{"compound": "hexagonal GaInO₃", "system": "(101̄0) surface, 5.7 Å film", "method": "DFT (PBEsol)", "electron affinity [eV]": 5.12}
{"compound": "LaLuN2", "space_group": "P4/mmm", "method": "PET-OMat-S+D3(BJ) (machine-learned potential)", "remark": "doubtful: the cell and its end members may not have kept one structure", "energy of mixing from LuN and LaN in the Fm-3m structure [meV/atom]": 171.5}
{"compound": "L12 Pt3Mn", "space_group": "Pm-3m", "lab value": "volume = 14.80 Å³/atom (diffraction)", "method": "DFT (PBE)", "volume [Å³ per atom]": 15.1}
{"compound": "BiGaSr₅BaO₂", "space_group": "P4/mmm", "method": "r2SCAN+rVV10", "density of states within about 0.4 eV of the Fermi level [states/eV per atom]": 0.185}
{"compound": "HfSrO₃", "space_group": "Imma", "lab value": "HfSrO3 (cubic perovskite, Pm-3m): band gap = 6.1 eV", "method": "DFT (r2SCAN)", "calculated band gap [eV]": 4.53}
{"compound": "ordered Sc₀.₅In₀.₂₅Al₀.₂₅N", "space_group": "R3̄m", "system": "(112̄0) surface, 7.9 Å film", "method": "DFT (r2SCAN)", "ionization potential [eV]": 4.02}
{"compound": "β-MoSi₂", "system": "(0001) surface, 13.1 Å film", "method": "DFT (LDA)", "surface energy [J/m²]": 2.34}
{"compound": "spinel MnSc₂Se₄", "system": "neutral Se vacancy, 28-atom cell, from the pure elements", "method": "MACE-MPA-0 (machine-learned potential)", "formation energy [eV]": 2.94}